3R-InAgO$_2$ by HISS -> theoretical largest spacing between adjacent energy levels near the Fermi level 2.432 eV, theoretical HOMO-LUMO gap 2.432 eV; vs experimental value: optical gap 2.1 eV (from a Tauc plot, at an unstated temperature, by diffuse reflectance, on a powder)
CdHgZn$_2$Se$_4$ (cadmium mercury zinc selenide) (Pm), Ag-for-Hg substitution, 1 in every 4 substituted by HSE06 -> theoretical largest spacing between adjacent energy levels near the Fermi level 1.143 eV, theoretical HOMO-LUMO gap 0.000 eV